Comparing methods with experiment: band gap

Cs2NaInCl6 (Fm-3m)
- lab: 4.9 eV (optical gap, powder, UV-vis absorption)
- calculated, TPSSh: 4.23 eV
- calculated, DFT-LDA: 2.84 eV
- calculated, GGA-PBEsol: 3.09 eV
- calculated, rVV10: 3.07 eV
- calculated, r2SCAN meta-GGA: 3.73 eV
- calculated, GGA-PBE: 2.97 eV
- calculated, TM: 3.44 eV
- calculated, PBE0@PBE: 5.08 eV

ThCr2Si2-type SrPd2Sb2
- lab: 0 eV (a metal, no gap)
- calculated, GGA-PBEsol: 0.00 eV
- calculated, DFT-LDA: 0.00 eV
- calculated, rev-vdW-DF2: 0.00 eV
- calculated, HSE06 hybrid DFT: 0.00 eV
- calculated, r2SCAN meta-GGA: 0.00 eV
- calculated, GGA-PBE: 0.00 eV
- calculated, r2SCAN+rVV10: 0.00 eV
- calculated, HSE06 with spin-orbit coupling: 0.00 eV

Pd7P3 (R-3)
- lab: 0 eV (rhombohedral, a metal, no gap)
- calculated, r2SCAN meta-GGA: 0.00 eV

Li2HfTeO6 (R3)
- lab: 3.98 eV (powder)
- calculated, DFT-LDA: 3.22 eV
- calculated, r2SCANh: 5.02 eV
- calculated, revTPSS: 3.39 eV
- calculated, r2SCAN+rVV10: 4.00 eV
- calculated, HSE06 hybrid DFT: 5.15 eV
- calculated, GGA-PBEsol: 2.99 eV
- calculated, r2SCAN meta-GGA: 3.96 eV
- calculated, GW (G0W0 from PBE): 5.63 eV